## tetragonal YLuCuO2 (I4mm)
optPBE-vdW results
volume per atom: 17.4 Å^3/atom

## tetragonal Mg3TiPd4 (P4/mmm)
HSE06 results
remark: doubtful
N(E) within ~0.2 eV of EF: 0.360 states/eV per atom

## orthorhombic Ga5BP6 (Pmm2)
HSE06 results
computed minimum vertical band gap: 1.742 eV

## trigonal MgLaNi2P2 (P-3m1)
vdW-DF-C09 results
computed bandgap energy: 0.00 eV

## trigonal Pt3SeS3Te2 (P3m1)
rVV10 results
N(E) within ~0.2 eV of EF: 0.402 states/eV per atom

## tetragonal LiAlI4 (I-4), under biaxial strain of -0.5% in the (100) plane
r2SCAN results
lowest ω_opt(Γ) (< 0 if imaginary): 31.01 cm-1

## NaICl6 (R-3)
r2SCAN results
elastic stiffness coefficient c13: 8.77 GPa
elastic stiffness coefficient c33: 24.95 GPa
elastic stiffness coefficient c44: 7.93 GPa
Hill-averaged Poisson ratio: 0.275
aggregate compressional wave velocity VP: 2.856 km/s
isotropic aggregate VS: 1.591 km/s

## cubic CaAgRhH6 (F-43m)
optB88-vdW results
computed bandgap energy: 2.38 eV

## Co4Pd (C2/m)
MACE-MPA-0 (machine-learned potential) results
volume per atom: 12.0 Å^3/atom

## rhombohedral BaRh2Sb (R-3m)
SG4 results
remark: without LO-TO splitting
highest Γ-point phonon frequency: 219 cm-1

## anatase TiO2 (I41/amd), +0.8% [001] uniaxial strain
Buckingham (force field) results
volume per atom: 11.4 Å^3/atom
expt.: unstrained TiO2 (I41/amd): volume = 11.36 Å³/atom (diffraction)

## chalcopyrite-type CuPN2, +2.25% [110] uniaxial strain
LDA results
computed minimum vertical band gap: 2.117 eV

## hexagonal Ta2GeC (P63/mmc)
r2SCAN results
formation energy per atom: -0.56 eV/atom

## L12 Ni3Fe (Pm-3m), +2.4% biaxial strain in the (001) plane, other dimensions held
optB88-vdW results
net magnetization: 1.17 Bohr magnetons per atom
expt.: unstrained Ni3Fe (Cu3Au type, Pm-3m): saturation moment per atom = 1.2 μB (ordered, approximate)

## cubic Li3TaS4 (P-43m)
PET-MAD-S 1.6 (machine-learned potential) results
formation energy per atom: -1.36 eV/atom

## monoclinic HfO2 (P21/c), at 6 GPa
HSE06 results
volume per atom: 11.0 Å^3/atom
expt.: HfO2 (P21/c) at ambient pressure: volume = 11.53 Å³/atom (diffraction)

## hexagonal ordered KCuSe0.5Te0.5 (P-6m2)
PET-MAD-S 1.6 (machine-learned potential) results
formation energy per atom: -0.76 eV/atom

## CaBeF4 (I41/a), +3.6% shear strain between [110] and [001]
HSE06 results
computed bandgap energy: 10.34 eV

## TaNbSi (Fmmm)
HISS+SOC results
computed bandgap energy: 0.00 eV

## orthorhombic HfMoGe (Pnma), under biaxial strain of +4.5% in the (100) plane
r2SCAN results
computed bandgap energy: 0.00 eV

## rhombohedral Ba2AgAs (R-3m), in the Ba2AgP lattice
B1WC results
computed minimum vertical band gap: 1.273 eV

## monoclinic RbLiMgO2 (C2/m)
PBEsol+D3 results
remark: doubtful
harmonic average of the effective mass of holes over crystal directions: 3.089 m₀

## AgNbO3 (P4mm)
r2SCAN results
energy at which optical absorption first reaches 10 per micrometre: 3.051 eV
589 nm reflectivity: 21.59 %
index of refraction n for 589 nm light: 2.734
imaginary refractive index (589 nm): 0.052
index of refraction n for 193 nm light: 1.829
imaginary refractive index (193 nm): 1.513

## rhombohedral NiPt (R-3m), (10-10) in-plane biaxial strain of +2.25%, no out-of-plane cell relaxation
rev-vdW-DF2 results
N(E) within ~0.2 eV of EF: 1.579 states/eV per atom
mean Fermi velocity ⟨vF⟩: 3.110 10⁵ m/s
spin polarization around the Fermi energy: -67.26 %
largest local spin magnetic moment μ_spin: 0.775 Bohr magnetons
expt.: unstrained Ni0.5Pt0.5 (alloy, Fm-3m): ordered moment = 0.28 μB (for Ni, magnetic diffuse neutron scattering)